DFT results

Calculations on CsLaZnTe$_{3}$ (space group Cmcm) with PBEsol yield a heat of formation of -1.12 eV/atom.

Calculations on Na$_{2}$ScMnSe$_{4}$ (space group P2/m) with PBEsol yield an atomic volume of 21.5 A^3/atom.

Calculations on MgSbO$_{2}$F (space group P2$_{1}$/m) (uniaxial [001] strain of +2%, laterally clamped) with BEEF-vdW yield a total energy per atom referenced to zero strain of 1.836 meV atom⁻¹ and an applied uniaxial stress (σ > 0 for tension) of 2.365 GPa.

Calculations on Y$_{2}$AsTe (space group R3m) (lattice fixed to that of Sc$_{2}$AsTe) with r2SCAN+SOC yield a calculated bandgap of 0.00 eV.

With PBEsol, we obtain for SmIr2Ge2 (space group I4/mmm) a lowest zone-centre optic mode frequency (negative when imaginary) of 101.8 cm^-1.

With SevenNet-0 (machine-learned potential), we obtain for Tl2CdZnF6 (space group P4/mmm) a heat of formation of -2.05 eV/atom.

Calculations on W$_{3}$TeSe$_{8}$ (space group R$\bar{3}$m) with rVV10 yield a density of states N(E) averaged over approximately E$_{F}$ ± 0.4 eV of 0.802 states/eV per atom, a Hill-averaged shear modulus G$_{H}$ of 13.70 GPa, an E$_{Hill}$ of 36.24 GPa, a stiffness matrix element C11 of 67.66 GPa, a stiffness matrix element C12 of 34.49 GPa and a stiffness matrix element C13 of 15.25 GPa.

With BLYP, we obtain for VMn2 (space group I4/mmm) an atomic volume of 11.9 A^3/atom.

Calculations on Fe$_{2}$BiSbO$_{8}$ (space group Immm) with TASK yield a highest spin magnetic moment among all atomic sites of 4.259 μB.

Calculations on CsCaH$_{2}$F (space group P4/mmm) with PBEsol yield an atomic volume of 18.5 A^3/atom.

Calculations on Rb$_{2}$Cu$_{2}$HfS$_{4}$ (space group C222) (+3% strain applied along the [001] axis) with r2SCAN (remark: without LO-TO splitting) yield a highest Γ-point phonon frequency of 386 cm^-1.

With HSE06, we obtain for GaAl5 (space group P-3m1) (remark: doubtful: it includes the strain energy of another functional's geometry) a heat of formation of 0.02 eV/atom.

With r2SCAN+D3(BJ)-ATM, we obtain for Ba$_{2}$GaNbO$_{6}$ (space group Fm$\bar{3}$m) (remark: without LO-TO splitting) a highest Γ-point phonon frequency of 776 cm^-1.

With MACE-MPA-0 (machine-learned potential), we obtain for Pd$_{2}$AuZn$_{6}$ (space group P$\bar{6}$2m) a lowest zone-centre optic mode frequency (negative when imaginary) of 30.64 cm^-1.

With PET-OMAD-S (machine-learned potential), we obtain for Ag2Pd2Al3 (space group Imm2) (remark: doubtful: the cell and its end members may not have kept one structure) a mixing energy relative to Ag$_{4}$Al$_{3}$ and Pd$_{4}$Al$_{3}$ in the Immm structure of -24.91 meV atom⁻¹.

With GFN1-xTB (tight binding), we obtain for rock salt indium mononitride an atomic volume of 14.3 A^3/atom. Experiment gives InN (P63mc) a volume of 15.39 Å³/atom (diffraction).